RuSnF₈ (P4/mmm)
functional: r2SCAN
cell volume per atom: 13.1 Å³/atom

B19 CdAu
functional: r2SCAN
cell volume per atom: 18.8 Å³/atom
expt.: volume = 18.27 Å³/atom (diffraction)

TlSr (Fd3̄m), no spin
functional: r2SCAN
density ρ: 7.07 g/cm^3
cohesion energy: 2.12 eV/atom
N(EF): 0.532 per eV per atom

Pt₃K₂S₄ (R3̄m)
functional: HSE06
E_form: -0.86 eV/atom

BiBaCs (P4/nmm)
functional: HSE06
calculated smallest direct gap: 1.16 eV

AlNi₂KO₆ (P1)
functional: r2SCAN+rVV10
cell volume per atom: 12.7 Å³/atom

FeZnAg₂O₄ (P2/m)
functional: r2SCAN
E_form: -1.01 eV/atom

As3NS4Br2 (Cm)
functional: r2SCAN+D4
cell volume per atom: 26.7 Å³/atom